Measurements on Fe3C (Pnma) find a volume of 9.70 Å³/atom (320 K, diffraction).
Q: What does vdW-DF-cx give for cementite (triiron carbide) in Pnma?
A: The volume is 9 Å^3/atom.

Experiment gives ZnS (F-43m) a static permittivity of 8.9 (300 K, oscillator fit to infrared reflectivity).
Q: What does r2SCAN0 give for 2H-zinc(II) sulfide?
A: The ε(0) is 8.

Q: What does vdW-DF2 give for OsAl2 in I4/mmm?
A: The volume is 15 Å^3/atom.

Measurements on As2Te3 (C2/m) find a formation enthalpy of -37.7 kJ/mol (monoclinic, 298.15 K).
Q: What does revPBE+D3 give for monoclinic arsenic(III) telluride?
A: The formation energy per atom is 0.0 eV/atom.

In the lab, YbTe (Fm-3m) shows a zone-centre TO phonon of 98 cm⁻¹ (IR).
Task: estimate the DFT-PBEsol result for ytterbium monotelluride in Fm-3m.
Answer: frequency of the q = 0 transverse optical mode 125 cm⁻¹

Q: What does revPBE+D3 give for mullite-type BiMn2O5 (remark: D3 may have made this false; in its own antiferromagnetic order)?
A: The magnetic moment per atom is 0.0 μB/atom.

Q: What does DFT-PBE give for L21 InPd2Ti?
A: The volume is 17 Å^3/atom.

Experimentally, HfV2 (Fd-3m) has a Debye temperature of 187 K (Laves phase, calorimetric).
Q: What does PBE+D3 give for C15 HfV2?
A: The longitudinal sound velocity is 4.03 km s⁻¹, the vT is 0.673 km s⁻¹ and the Debye temperature is 91.4 K.

Q: What does DFT-r2SCAN give for OsTe2 in Pa-3?
A: The formation energy per atom is -0.1 eV/atom.

Task: estimate the revPBE result for K2EuSiSe5 in P21/c.
Answer: magnetic moment per atom 0.8 μB/atom

Experimentally, Fe2O3 (R-3c) has a saturation moment per atom of 0.002 μB (α (hematite), in a saturating field, along perpendicular to [111], weak ferromagnetic moment of canted antiferromagnet).
Task: estimate the DFT-PBEsol result for hematite (iron sesquioxide) (remark: in its own antiferromagnetic order).
Answer: magnetic moment per atom 0.0 μB/atom

Q: What does DFT-r2SCAN give for stannite-type CCoTS?
A: The cohesive energy E_coh is 3.90 eV/atom.

Q: What does OFR2 give for niobium tin carbide MAX phase?
A: The volume is 16 Å^3/atom.

Q: What does DFT-PBEsol give for LiYbW2O8 in P2/c?
A: The magnetic moment per atom is 0.1 μB/atom.

Task: estimate the r2SCANh result for hausmannite (trimanganese tetroxide) (at the r2SCAN+U geometry).
Answer: computed bandgap energy 2.2 eV

Q: What does r2SCAN+rVV10 give for Ba2GdInTe5 in Cmc2_1 (remark: in its own antiferromagnetic order)?
A: The magnetic moment per atom is 0.0 μB/atom.

Experiment gives Mg2Sn (Fm-3m) a smallest direct gap of 1.2 eV.
Task: estimate the PBE0 result for antifluorite Mg2Sn in Fm-3m.
Answer: computed smallest direct band-gap energy Eg,dir 2.62 eV

Task: estimate the DFT-PBEsol result for Fe2GaMn in Fm-3m (remark: in its own antiferromagnetic order).
Answer: magnetic moment per atom 0.0 μB/atom

When MoC (hexagonal) is measured, the Poisson's ratio is 0.204.
Task: estimate the DFT-PBE result for γ'-MoC in P63/mmc.
Answer: effective isotropic shear modulus μ 139 GPa, polycrystalline Young's modulus E 366 GPa, orientation-averaged Poisson's ratio 0.318, single-crystal elastic constant C11 512 GPa, single-crystal elastic constant C12 158 GPa and single-crystal elastic constant C13 308 GPa

Q: What does DFT-PBEsol give for titanite (calcium titanosilicate) in C2/c?
A: The unit cell dimension a is 6.564 Å, the unit-cell edge length b is 8.675 Å, the cell parameter along the c axis is 7.035 Å and the unit cell parameter beta is 113.86 deg.

Task: estimate the optB88-vdW result for dipotassium magnesium dicarbonate in R-3m.
Answer: volume 12 Å^3/atom

Experimentally, YbSe (Fm-3m) has a bulk modulus of 61 GPa (298 K).
Task: estimate the B3LYP result for rock-salt ytterbium(II) selenide.
Answer: bulk modulus B 46 GPa

In the lab, Fe2Ta (P63/mmc) shows a = 4.852, c = 7.896 Å (MgZn2 type (C14)).
Q: What does DFT-r2SCAN give for C14 Laves phase Fe2Ta?
A: The unit cell dimension a is 4.858 Å and the cell parameter along the c axis is 7.898 Å.

As measured, LiBr (Fm-3m) has an electronic permittivity of 3.2 (table mostly at 300 K).
Q: What does DFT-r2SCAN give for NaCl-type lithium bromide?
A: The high-frequency relative permittivity is 3.21.

Measurements on CrNaO6Si2 (C2/c) find a bulk modulus of 134 GPa (with a fitted pressure derivative of 2.0, by high-pressure x-ray diffraction, on a single crystal).
Task: estimate the SCAN result for ureyite (CrNaO6Si2).
Answer: bulk modulus B 137 GPa

Q: What does B3LYP give for ScNi2 in Fd-3m?
A: The magnetic moment per atom is 0.0 μB/atom.

Task: estimate the DFT-r2SCAN result for Heusler GaMnRu2 in Fm-3m.
Answer: volume 13 Å^3/atom

Task: estimate the rev-vdW-DF2 result for cubic perovskite thallium manganese trichloride.
Answer: bulk modulus B 38 GPa

In the lab, Ba3V2O8 (R-3m) shows a volume of 15.88 Å³/atom (diffraction).
Q: What does r2SCAN0 give for barium orthovanadate in R-3m?
A: The volume is 16 Å^3/atom.

When CaMn2O4 (Pbcm) is measured, the volume is 10.82 Å³/atom (20 K, diffraction).
Q: What does PBE+U give for CaMn2O4 in Pbcm?
A: The volume is 11 Å^3/atom.

Task: estimate the DFT-PBEsol result for hexaindium heptasulfide in P2_1/m.
Answer: formation energy per atom -0.5 eV/atom

Experimentally, Mg3(PO4)2 (P21/c) has a = 7.604, b = 8.239, c = 5.079 Å (farringtonite, Mg3(PO4)2-I, 298 K, P21/n setting, powder XRD, on the paper's own axes).
Q: What does MS2 give for farringtonite tribasic magnesium phosphate?
A: The unit cell dimension a is 5.073 Å, the unit-cell edge length b is 8.214 Å, the cell parameter along the c axis is 8.837 Å and the unit cell parameter beta is 120.85 deg.